Computed values

Li2ClBr in #122 was studied in HSE06+BSE, where its EB of the lowest-lying direct exciton equals 0.870 eV, its E_opt (first bright exciton) equals 5.641 eV and its BSE refractive index at 589 nm equals 1.778. Within HSE06+BSE, CsTl2InCl6 in R3 is found to have an EB of the lowest-lying direct exciton of 1.254 eV, an E_opt (first bright exciton) of 3.664 eV and a BSE refractive index at 589 nm of 1.983. Within HSE06+BSE, TiSi3O8 in #12 is found to have an EB of the lowest-lying direct exciton of 0.777 eV and a BSE refractive index at 589 nm of 2.057. Within HSE06+BSE, LaCN2Br in #11 (remark: doubtful) is found to have an EB of the lowest-lying direct exciton of 0.761 eV, an E_opt (first bright exciton) of 4.010 eV and a BSE refractive index at 589 nm of 2.250. RbInF2Cl2 in #123 was studied in HSE06+BSE, where its EB of the lowest-lying direct exciton equals 0.982 eV, its E_opt (first bright exciton) equals 4.143 eV, its optical reflectance for 589 nm light equals 7.397 % and its real part of the complex refractive index at 589 nm equals 1.747. Measurements on CsBH4 (Fm-3m) find a refractive index of 1.498 (at 589 nm). Within HSE06+BSE, CsBH4 in #216 is found to have an EB of the lowest-lying direct exciton of 1.308 eV, an E_opt (first bright exciton) of 5.738 eV and a BSE refractive index at 589 nm of 1.669. Ba2ZnF6 in P-3m1 (+1.5% uniaxial strain along [0001], other dimensions held) was studied in HSE06+BSE, where its EB of the lowest-lying direct exciton equals 1.704 eV and its BSE refractive index at 589 nm equals 1.652. Within HSE06+BSE, Na2CdCl4 in Cmmm (on the lattice of Na2MgCl4) is found to have an EB of the lowest-lying direct exciton of 1.121 eV and a BSE refractive index at 589 nm of 1.843. Within HSE06+BSE, ScAl3N4 in #6 is found to have an EB of the lowest-lying direct exciton of 0.787 eV, an E_opt (first bright exciton) of 4.497 eV and a BSE refractive index at 589 nm of 2.274. When TiO2 (P42/mnm) is measured, the exciton binding is 0.004 eV (by wavelength-modulated optical absorption, on a single crystal). When TiO2 (phase not stated) is measured, the refractive index is 2.9 (at 488 nm, 298 K). Within HSE06+BSE, TiO2 in #227 is found to have an EB of the lowest-lying direct exciton of 1.030 eV, an E_opt (first bright exciton) of 3.914 eV and a BSE refractive index at 589 nm of 1.967. Within HSE06+BSE, CS2 in #64 (pressure: 6 GPa) is found to have an EB of the lowest-lying direct exciton of 0.570 eV and an E_opt (first bright exciton) of 2.372 eV. SrC2 in #136 was studied in G0W0+BSE, where its EB of the lowest-lying direct exciton equals 0.671 eV and its BSE refractive index at 589 nm equals 1.863. CrBr2Cl in P1 was studied in HSE06+BSE, where its EB of the lowest-lying direct exciton equals 2.042 eV and its E_opt (first bright exciton) equals 2.454 eV. Within HSE06+BSE, GaAsO4 in #216 is found to have an EB of the lowest-lying direct exciton of 1.420 eV and a BSE refractive index at 589 nm of 1.588. Within HSE06+BSE, CaMgAsCl in #166 (pressure: 6 GPa) is found to have an EB of the lowest-lying direct exciton of 0.391 eV and a BSE refractive index at 589 nm of 2.658. Within HSE06+BSE, Sr2SBr2 in #166 is found to have an EB of the lowest-lying direct exciton of 0.870 eV, an E_opt (first bright exciton) of 4.223 eV and a BSE refractive index at 589 nm of 2.064. Within G0W0+BSE, AlTaO4 in #12 is found to have an EB of the lowest-lying direct exciton of 1.197 eV, an E_opt (first bright exciton) of 5.705 eV and a BSE refractive index at 589 nm of 1.955. zircon-type HfSiO4 (-3% [110] uniaxial strain, lateral dimensions fixed) was studied in HSE06+BSE, where its EB of the lowest-lying direct exciton equals 1.006 eV, its E_opt (first bright exciton) equals 6.843 eV and its BSE refractive index at 589 nm equals 2.012. Fr2AgBiCl6 in #225 was studied in HSE06+BSE, where its EB of the lowest-lying direct exciton equals 0.724 eV, its E_opt (first bright exciton) equals 3.352 eV and its BSE refractive index at 589 nm equals 2.193. MgCN2 in #166 (uniaxial strain ε = -2.4% along [11-20]) was studied in HSE06+BSE, where its EB of the lowest-lying direct exciton equals 1.512 eV and its BSE refractive index at 589 nm equals 1.942. Within HSE06+BSE, M'-YTaO4 in P2/c is found to have an EB of the lowest-lying direct exciton of 1.134 eV, an E_opt (first bright exciton) of 5.499 eV and a BSE refractive index at 589 nm of 2.183. Within HSE06+BSE, SrMgS2O8 in #164 is found to have an EB of the lowest-lying direct exciton of 1.158 eV and a BSE refractive index at 589 nm of 1.646. Rb4HCl3 in #65 (pressure: 8 GPa) was studied in HSE06+BSE, where its EB of the lowest-lying direct exciton equals 1.110 eV, its E_opt (first bright exciton) equals 4.269 eV and its BSE refractive index at 589 nm equals 1.837. Within G0W0+BSE, Cs2KZrOCl5 in #107 is found to have an EB of the lowest-lying direct exciton of 2.359 eV, an E_opt (first bright exciton) of 6.020 eV and a BSE refractive index at 589 nm of 1.624.